First-principles data

In the lab, BaSi2 (P-3m1) shows a = 4.061, c = 5.293 Å (polycrystal, powder XRD). Calculations on trigonal BaSi2 in P-3m1 with DFT-r2SCAN yield a lattice constant a of 4.058 Å and a c-axis lattice parameter of 5.370 Å.